1. NaLiSnTe₂ [Pnma], H in an interstitial position (Hᵢ): the study of a defect (r2SCAN+rVV10, against HSE06's band edges) defect formation energy (DFE) with EF at the center of the band gap, under defect-favoring growth conditions 1.70 eV
2. Zr₂Sn₂C [P3̄m1]: r2SCAN meta-GGA E_f -0.48 eV per atom
3. Pr8CoV3O16(AsO4)4 [I-4]: HSE06 hybrid DFT (remark: 4f levels left out) calculated energy gap including spin-orbit interaction 2.84 eV
4. Pb2HfO6 [P42/mnm]: r2SCAN+rVV10 volumetric mass density 9.46 g/cm3, decomposition energy ΔEd (compound minus competing phases) 44 meV per atom, cohesive energy of the solid 5.26 eV per atom
5. Tl₂Ti₅O₁₁ [C2/m], (1 0 1) surface: r2SCAN+U+rVV10 surface formation energy 0.77 J/m2
6. PtGaSi [R3̄m], (011̄2) surface: r2SCAN meta-GGA surface formation energy 1.01 J/m2
7. Ta₃Co₄Zn [Im3̄m]: r2SCAN meta-GGA volumetric mass density 12.72 g/cm3, cohesive energy of the solid 5.66 eV per atom, density of states at the Fermi energy 0.507 per eV per atom
8. TiSn₄O₁₀ [P1̄]: r2SCAN meta-GGA calculated electronic band gap 2.61 eV
9. Ga₄O₅F₂ [C2/m], (0 0 1) surface: r2SCAN+rVV10 semilocal ionization energy 10.29 eV, depth of the conduction band minimum below the vacuum level in semilocal DFT 7.10 eV
10. Ga₃BO₆ [Pnma], (1 2 0) surface: r2SCAN meta-GGA surface formation energy 1.46 J/m2
11. lithium indium disulfide [I4₁/amd]: r2SCAN meta-GGA magnetic moment 0.00 μ_B/atom
12. Li₂Pd₂Be [Pm]: r2SCAN meta-GGA incompressibility 76 GPa
13. BiV₃O₉ [C222₁]: G0W0@r2SCAN calculated Eg (G0W0) 4.41 eV
14. GaAlAs2 [P63mc]: a search for surface states (r2SCAN) (remark: may differ on a face or cut of like energy) calculated extent of unoccupied surface states into the band gap 0.00 eV, calculated in-gap extent of occupied surface states above the bulk VBM 0.00 eV, calculated energy range of the band gap covered by surface states 0.00 eV
15. Ti5TaPd8 [P4mm], no spin: r2SCAN meta-GGA volume 15.6 Å^3/atom
16. hexagonal triberyllium dinitride: HSE06 hybrid DFT calculated Eg (direct) 6.19 eV, volumetric mass density 2.72 g/cm3, decomposition energy ΔEd (compound minus competing phases) 33 meV per atom [experiment: density 2.71 g/cm³ (β, hexagonal, theoretical (X-ray) density); Be3N2 (Ia-3): band gap 3.8 eV (film, ellipsometry)]
17. Re₅B₆ [P6₃/mmc], Cu at infinite dilution: r2SCAN meta-GGA solution energy of Cu 2.33 eV, Cu solution enthalpy at saturation 2.33 eV, Cu solute misfit volume ΔV -1.7 Å³, heat of solution at saturation minus that from the element 0.00 eV
18. Sr₂CaMoO₆ [P2₁/c], (1 1 2̄) surface: r2SCAN meta-GGA ionization potential 5.45 eV
19. HfTaPb [P4/nmm]: r2SCAN meta-GGA volumetric mass density 13.21 g/cm3, cohesive energy of the solid 5.67 eV per atom, density of states at the Fermi energy 0.92 per eV per atom
20. LaYI2Cl4 [Amm2]: HSE06 hybrid DFT volume 33.3 Å^3/atom
21. Cu3Cd2Ge [P4132], (111) surface, slab: large: r2SCAN meta-GGA E_ads(H) from r2SCAN -0.77 eV
22. MoFeAs₂ [P2₁/m], NM calculation: r2SCAN meta-GGA density of states at the Fermi energy 0.809 per eV per atom
23. Ta₂VO₃(AsO₄)₃ [P2/c]: r2SCAN+D4 E_f -2.13 eV per atom
24. rubidium perchlorate [P6₃mc]: HSE06 hybrid DFT calculated electronic band gap 7.74 eV
25. Ta2CSe [R-3m], (0001) surface: r2SCAN meta-GGA surface formation energy 0.05 J/m2
26. La2ZnO4 [I4/mmm]: HSE06 hybrid DFT volume 14.6 Å^3/atom
27. Ba₂Ti₃TaAs₄O₂ [Pmma]: r2SCAN meta-GGA E_f -1.69 eV per atom
28. Ag₇Ga₈RuTe₄S₁₂ [P1]: r2SCAN meta-GGA maximum on-site magnetic moment 1.87 Bohr magnetons, spontaneous magnetization 0.00 T, energetic preference for ferromagnetism over the lowest-lying alternative ordering -27 meV per magnetic atom
29. RbHf₄N₅ [P6₃/mmc]: r2SCAN meta-GGA magnetic moment 0.00 μ_B/atom
30. CsNi₂B₂ [C2/m]: r2SCAN meta-GGA volume 18.4 Å^3/atom
31. ordered Ga₀.₅Al₁.₅O₃ [R3̄]: HSE06 hybrid DFT calculated electronic band gap 6.86 eV [experiment: Ga0.5Al1.5O3 (alloy, R-3c): band gap 7.88 eV (film, XPS energy-loss onset)]
32. SrCaBN₂Cl [Pnma]: an estimate of Ce³⁺'s light (PBEsol ΔSCF and a learned potential's force constants) estimated Stokes shift for trivalent cerium 0.41 eV, estimated spectral width of each of the two luminescence bands of trivalent cerium at 300 K 265 meV